{"formula": "GeSc₂STe₃", "sg": "R3m", "xc": "LDA (VWN)", "density of states within about 0.2 eV of the Fermi level [states/eV per atom]": 0.271}
{"formula": "Sc₄Mo₂AsTe", "sg": "Cmmm", "xc": "HSE06", "density of states within about 0.2 eV of the Fermi level [states/eV per atom]": 1.014}
{"formula": "PdPtH₆", "sg": "R3̄", "xc": "SG4", "density of states within about 0.2 eV of the Fermi level [states/eV per atom]": 0.137}
{"formula": "Ba2FeWO6", "sg": "Fm-3m", "xc": "PBEsol", "density of states within about 0.2 eV of the Fermi level [states/eV per atom]": 0.228, "spin polarisation near the Fermi level [%]": -100, "largest spin moment on one atom [μB]": 3.583, "measured": "Ba2FeWO6 (I4/m): ordered moment 3.49 μB (for Fe, 10 K, neutron powder diffraction)"}
{"formula": "CrZnAl₂", "sg": "I4̄m2", "case": "lattice fixed to that of WZnAl₂", "xc": "PBEsol", "density of states within about 0.2 eV of the Fermi level [states/eV per atom]": 0.320, "mean Fermi velocity [10⁵ m/s]": 1.569, "largest spin moment on one atom [μB]": 0.000}
{"formula": "BaCu2BP", "sg": "I4mm", "case": "on the lattice of BaIr2BP", "xc": "r2SCAN", "density of states within about 0.2 eV of the Fermi level [states/eV per atom]": 0.441, "Drude plasma energy (mean over directions) [eV]": 4.048, "Drude plasma energy (in the basal plane) [eV]": 4.655, "Drude plasma energy (along c) [eV]": 2.413, "resistivity times mean free path, ρλ (mean over directions) [10⁻¹⁶ Ω m²]": 16.33, "resistivity times mean free path, ρλ (in the basal plane) [10⁻¹⁶ Ω m²]": 12.69}
{"formula": "Co2Ni3Ag", "sg": "P4/mmm", "case": "-1.5% biaxial strain in the (001) plane", "xc": "rVV10", "density of states within about 0.2 eV of the Fermi level [states/eV per atom]": 1.011, "spin polarisation near the Fermi level [%]": -69.57, "largest spin moment on one atom [μB]": 1.678}
{"formula": "ordered W₀.₅Mo₀.₅", "sg": "P4₂/mmc", "xc": "r2SCAN", "density of states within about 0.2 eV of the Fermi level [states/eV per atom]": 0.426}
{"formula": "LuCu₄In", "sg": "F4̄3m", "case": "+3.6% biaxial strain parallel to (001), zero out-of-plane strain", "xc": "HSE06", "density of states within about 0.2 eV of the Fermi level [states/eV per atom]": 0.110, "energy relative to the unstrained cell [meV/atom]": 26.58, "mean in-plane stress, positive in tension [GPa]": 7.021}
{"formula": "CuAu₂Zn", "sg": "I4̄m2", "xc": "PBEsol", "density of states within about 0.2 eV of the Fermi level [states/eV per atom]": 0.297, "mean Fermi velocity [10⁵ m/s]": 11.10, "shear modulus (Hill average) [GPa]": 16.16, "Young's modulus (Hill average) [GPa]": 46.88, "elastic constant C11 [GPa]": 167.5, "elastic constant C12 [GPa]": 166.9}
{"formula": "Nb₂Mo₃", "sg": "R3̄m", "case": "at 2 GPa", "xc": "HSE06", "density of states within about 0.2 eV of the Fermi level [states/eV per atom]": 0.433}
{"formula": "ScNi₅", "sg": "F4̄3m", "xc": "TPSS", "density of states within about 0.2 eV of the Fermi level [states/eV per atom]": 1.391}
{"formula": "Nb₂H", "sg": "C222", "xc": "r2SCAN", "density of states within about 0.2 eV of the Fermi level [states/eV per atom]": 0.570, "mean Fermi velocity [10⁵ m/s]": 5.009, "Drude plasma energy (mean over directions) [eV]": 6.001, "resistivity times mean free path, ρλ (mean over directions) [10⁻¹⁶ Ω m²]": 8.652}
{"formula": "Ta₂NbCN₂", "sg": "Cm", "xc": "PBEsol", "density of states within about 0.2 eV of the Fermi level [states/eV per atom]": 0.448, "shear modulus (Hill average) [GPa]": 214.8, "Young's modulus (Hill average) [GPa]": 530.9, "Drude plasma energy (mean over directions) [eV]": 3.927, "resistivity times mean free path, ρλ (mean over directions) [10⁻¹⁶ Ω m²]": 13.05, "Poisson's ratio (Hill average)": 0.236}
{"formula": "Na2InPb", "sg": "F-43m", "case": "on the lattice of Na2CdPb", "xc": "PBEsol", "density of states within about 0.2 eV of the Fermi level [states/eV per atom]": 0.577, "mean Fermi velocity [10⁵ m/s]": 6.847}
{"formula": "TiWPtAl₃", "sg": "Amm2", "case": "[010] axis strained uniaxially by -3%", "xc": "PBEsol", "density of states within about 0.2 eV of the Fermi level [states/eV per atom]": 0.301, "energy relative to the unstrained cell [meV/atom]": 5.918, "uniaxial stress, positive in tension [GPa]": -4.267}